Computed values

WSSe (space group P-6m2, no. 187), -2.4% biaxial strain in the (0001) plane; PET-MAD-S 1.6+D3(BJ) (machine-learned potential); lowest zone-center optical phonon frequency (negative if imaginary): 14.51 cm^-1
Cr2FeSi2P10 (space group P21/c, no. 14); DFT-PBE; theoretical E_CBM − E_VBM over the mesh k-points only (may exceed the true Eg, taken as 0 if below 0.1 eV): 0.00 eV
δ-MoN (space group P63mc, no. 186), +2.25% uniaxial strain along [0001]; DFT-PBE; density of electronic states g(E) within roughly 0.4 eV on either side of the Fermi level: 0.436 states/eV per atom; uniaxial normal stress (compression negative): 13.16 GPa
4H-SnS2 (space group P63mc, no. 186); DFT (LDA); theoretical Eg: 0.9 eV; vs lab value: band gap 2.22 eV (4-layer polytype, optical absorption)
wurtzite CuCl (space group P63mc, no. 186), +1.6% uniaxial strain along [1-100]; r2SCANh (remark: doubtful: it includes the strain energy of another functional's geometry); strain energy Es: 0.921 meV/atom
RbNaTiF6 (space group F-43m, no. 216); DFT-PBE; B0: 30 GPa
GaSb; DFT-PBEsol; Vickers hardness HV from an empirical formula: 4.607 GPa; speed of sound (longitudinal, polycrystalline): 4.053 km s⁻¹; shear sound speed (polycrystalline): 2.340 km s⁻¹; θD^el: 253.1 K; vs lab value: microindentation hardness 4.6 GPa (zinc blende, 20 g load, PMT-3 microhardness tester), longitudinal speed of sound 4.3 km/s, transverse speed of sound 2.52 km/s, Debye temperature 269 K
Cu3Sn (space group P63/mmc), +3% uniaxial strain along [1-100]; DFT (LDA); lowest zone-center optical phonon frequency (negative if imaginary): 83.83 cm^-1
BaPbTi2O6 (space group Amm2, no. 38); DFT-PBE; volume per atom: 13 Å³/atom
CdZn3S3Se (space group Pm); PET-MAD-S 1.6 (machine-learned potential); lowest zone-center optical phonon frequency (negative if imaginary): 49.57 cm^-1
Hg4SSe3 (space group Cm, no. 8); MACE-MPA-0 (machine-learned potential) (remark: without LO-TO splitting); highest Γ-point phonon frequency: 215 cm^-1
theta-Al2O3; WC; directionally averaged hole effective mass (harmonic mean): 4.570 m_0
MgCd4S4Se (space group I-4m2); DFT (LDA); volumetric mass density: 4.723 g/cm^3; mean nearest-neighbor separation: 2.481 Å; unit-cell edge length a: 4.090 Å; lattice parameter c: 28.62 Å; average Mg-site bond length (4 nearest neighbors): 2.421 Å
In2BSb3 (space group I-4m2, no. 119); DFT-PBEsol (remark: doubtful: it includes the strain energy of another functional's geometry); ΔEf: 0.3 eV atom⁻¹
TaNbN2 (space group P3m1, no. 156); DFT-r2SCAN; volume per atom: 13 Å³/atom
hcp Ag, +1.5% biaxial strain in the (0001) plane; DFT-PBEsol (remark: without LO-TO splitting); highest Γ-point phonon frequency: 178 cm^-1